Simulation summary

## HfPtS4 (P2/m), -1% biaxial strain in the (100) plane
PET-MAD-S 1.6+D3(BJ) (machine-learned potential) results
atomic volume: 20.3 A^3/atom

## La3Y3TaNbSe14 (P1)
PBEsol results
atomic volume: 25.4 A^3/atom

## Al-Ag compound AlAg (R-3m)
PBE results
atomic volume: 17.2 A^3/atom

## CoAl3 (P4/mmm), -1.2% uniaxial strain along [100]
RPBE results
atomic volume: 14.5 A^3/atom

## SiO2 (P6222)
PET-OMat-S (machine-learned potential) results
atomic volume: 14.0 A^3/atom
experiment: volume 13.23 Å³/atom (diffraction)

## Li-Au-Ga compound Li2AuGa (F-43m), at 5 gigapascals
PET-OMAD-S (machine-learned potential) results
atomic volume: 13.5 A^3/atom
experiment: Li2AuGa (F-43m) at ambient pressure: volume 14.81 Å³/atom (diffraction)

## 3C-SiC (F-43m)
PW91 results
atomic volume: 10.5 A^3/atom
experiment: volume 10.35 Å³/atom (diffraction)

## ordered ZnS0.5Se0.5 (P-4m2), +0.8% biaxial strain parallel to (110)
revPBE+D3 results
atomic volume: 20.9 A^3/atom

## L10 PtZn
PBE results
atomic volume: 14.6 A^3/atom
experiment: volume 14.40 Å³/atom (diffraction)

## titanium niobium silicide Ti3NbSi8 (Cm)
PET-OMat-S (machine-learned potential) results
atomic volume: 14.6 A^3/atom

## Ru-Pt compound RuPt (P4/mmm), -1.6% biaxial strain parallel to (001)
WC results
atomic volume: 14.0 A^3/atom

## Co-Ir-Ni-Cu compound Co2Ir2NiCu3 (P1), -0.8% biaxial strain parallel to (001)
MACE-MPA-0 (machine-learned potential) results
atomic volume: 12.2 A^3/atom

## Na2PdGeO4 (P-3m1)
PBEsol results
atomic volume: 13.8 A^3/atom

## Mn-Co-Pd compound MnCoPd (I4mm)
MACE-MPA-0 (machine-learned potential) results
remark: doubtful: it relaxed to a cell whose proportions differ from the given one's by over 8%
atomic volume: 13.4 A^3/atom

## silver copper aluminum oxide AgCu2Al3O6 (C2/m), -0.5% biaxial strain parallel to (001)
PET-OMAD-S (machine-learned potential) results
atomic volume: 10.2 A^3/atom

## ordered W0.5Mo0.5Te2 (P-6m2), -3% biaxial strain parallel to (0001)
rev-vdW-DF2 results
atomic volume: 24.3 A^3/atom

## Mo3C2 (P63/mmc), at 8 GPa
PBEsol results
atomic volume: 11.6 A^3/atom

## manganese phosphide MnP4 (I4/mmm), I4/mmm symmetry prior to optimization
PET-OMat-S (machine-learned potential) results
remark: not the ground state
atomic volume: 15.0 A^3/atom
experiment: MnP4 (P-1): volume 14.60 Å³/atom (diffraction)

## AgInOSe (P3m1)
PBE results
atomic volume: 21.5 A^3/atom

## Mo-Al compound MoAl12 (Im-3)
MACE-MPA-0 (machine-learned potential) results
atomic volume: 16.4 A^3/atom

## Sn4SSe3 (Cm)
rVV10 results
remark: doubtful: the k-mesh, or the interpolation on it, may be too coarse
atomic volume: 27.8 A^3/atom

## hexagonal YAlO3 (P63/mmc)
RPBE results
atomic volume: 12.3 A^3/atom
experiment: volume 12.34 Å³/atom (diffraction)

## ordered Sn0.5Si0.5O2 (P21), -1% biaxial strain parallel to (010)
PBEsol results
atomic volume: 14.4 A^3/atom

## ordered WGe0.5Si1.5 (I41md)
r2SCAN results
atomic volume: 13.8 A^3/atom

## cubic PbTiO3 (Pm-3m), initial space group: Pm-3m
LDA+U results
atomic volume: 11.9 A^3/atom
experiment: PbTiO3 (P4mm): volume 12.67 Å³/atom (158 K, diffraction)

## Pd-Ag-Al compound PdAgAl4 (R-3m), at 7.5 gigapascals
PBEsol results
atomic volume: 16.6 A^3/atom

## LaVGe3 (P63/mmc)
PBE results
atomic volume: 19.5 A^3/atom

## HfSi3O8 (P2/m)
r2SCAN results
atomic volume: 8.9 A^3/atom

## ordered GaP0.8As0.2 (Cm)
PBEsol results
atomic volume: 20.6 A^3/atom

## La-Rh-Ga compound LaRhGa3 (I4mm)
rev-vdW-DF2 results
atomic volume: 20.1 A^3/atom

## cobalt nickel silicide Co3Ni2Si10 (C2/m), +1% [010] uniaxial strain
PBE results
atomic volume: 13.0 A^3/atom

## potassium yttrium silver bromide K2YAgBr6 (Fm-3m)
MACE-MPA-0 (machine-learned potential) results
atomic volume: 36.0 A^3/atom